At the LDA level, Ga2 Ge1 N4 Zn1 (space group #25) shows a calculated band gap of 0.6 eV. Measurements on Ga2 Ge1 N4 Zn1 (alloy, P63mc) find a band gap of 3.02 eV.